DFT results

[DFT-r2SCAN] CuAl (space group P4/nmm): volume = 13.3 Å³/atom; vs lab value: CuAl (C2/m): volume 14.03 Å³/atom (diffraction)
[DFT-HSE06] Mg2Na3SbS6 (space group C2/m): computed band gap = 2.11 eV
[DFT-r2SCAN] Bi2CoO6 (space group P321) (remark: the magnetic order is undecided): largest atomic moment = 0.09 μB, magnetisation = 0.02 T, size of the spin polarisation at Fermi level = 12 %, lead of parallel spins over the best other order = 1 meV per magnetic atom
[DFT-r2SCAN] Lu4Ra3O9 (space group R-3): electronic permittivity by r2SCAN = 4.13
[DFT-r2SCAN] platinum dioxide (space group Pa-3): volume = 9.9 Å³/atom
[r2SCAN+rVV10] inverse spinel Zn2SnO4 (space group Imma): net magnetic moment = 0.00 μB/atom
[r2SCAN+rVV10] HgAg2SiSeS3 (space group Pc), (230) surface plane (remark: perhaps lowered by a distortion): surface energy = 0.37 J/m2
[DFT-r2SCAN] Ti4Ge3Si (space group P21/m), (012) surface: work function = 4.06 eV
[DFT-r2SCAN] AlCo2Sc2 (space group Immm), (001) surface plane: work function = 2.54 eV
[DFT-r2SCAN] ZrRh2Si (space group Cmcm): density = 8.80 g/cm³, energy above competing phases = 22 meV/atom, cohesive energy = 6.33 eV/atom, states at Fermi level = 0.52 per eV per atom
[r2SCAN+rVV10] barium pentatitanate (space group P2_1/c): depth of the self-trapped electron's level = 1.03 eV, electron self-trapping energy = 0.33 eV, depth of the level of an electron self-trapped on Ti = 1.03 eV
[G0W0@r2SCAN] Ti3K2O7 (space group P2_1/m): computed excess of the least direct gap over the band gap by G0W0, before the exciton = 0.06 eV